CuFeSe2 (copper iron diselenide) (space group P-42m), -1.5% isotropic strain within the (001) plane / GGA-PBEsol / average volume per atom 18.7 Å³/atom [experiment: unstrained CuFeSe2 (P-42c): volume 21.12 Å³/atom (diffraction)]
PdPtCo2O4 (space group C2/m), -2% isotropic strain within the (010) plane / DFT-LDA / average volume per atom 9.6 Å³/atom
HfZr2NbO8 (space group P-4m2), 4 GPa / GGA-PBEsol / average volume per atom 10.6 Å³/atom
Ca2TiSnO6 (space group P4/mmm) / r2SCAN meta-GGA / average volume per atom 12.3 Å³/atom
In4NPAs2 (space group Pm) / GFN1-xTB (tight binding) / average volume per atom 24.3 Å³/atom
SnPbGe2 (space group Pmm2) / r2SCAN meta-GGA / average volume per atom 30.3 Å³/atom
TaNb3P4 (space group C2) / PET-OMAD-S (machine-learned potential) / average volume per atom 15.5 Å³/atom
ScCr6AlGe5 (space group P-6m2) / GGA-PBE / average volume per atom 14.1 Å³/atom
α-quartz silicon(IV) oxide (space group P3_221), -1% axial strain in the [0001] direction / GGA-PBEsol / average volume per atom 12.8 Å³/atom [experiment: unstrained SiO2 (P3121): volume 12.62 Å³/atom (diffraction)]
Si7C6Ge (space group R3m) / GFN1-xTB (tight binding) / average volume per atom 13.1 Å³/atom
TlInS3 (space group R3m), -1% isotropic strain within the (0001) plane / PBE+D3(BJ) / average volume per atom 22.3 Å³/atom
SnHfO2S (space group P4/mmm), at 4 GPa / PET-OMat-S (machine-learned potential) / average volume per atom 16.9 Å³/atom
HfMoN2 (space group P-3m1), -1.6% biaxial strain in the (10-10) plane / GGA-PBE / average volume per atom 10.8 Å³/atom
Zn2SeTe (space group R3m) / GGA-PBEsol / average volume per atom 25.1 Å³/atom
HfN (hafnium(III) nitride) (space group P6_3/mmc) / SCAN / average volume per atom 11.4 Å³/atom [experiment: HfN (Fm-3m): volume 11.53 Å³/atom (diffraction)]
TaNbCN (space group P3m1), -3.6% isotropic strain within the (10-10) plane / PET-MAD-S 1.6 (machine-learned potential) / average volume per atom 13.3 Å³/atom